Calculated properties

## cubic nickel oxide
vdW-DF-cx results
elastic constant C33: 388 GPa
elastic constant C44: 54.1 GPa
elastic constant C66: 54.1 GPa
expt.: C44 110 GPa (298 K, experiment quoted from du Plessis et al. 1971)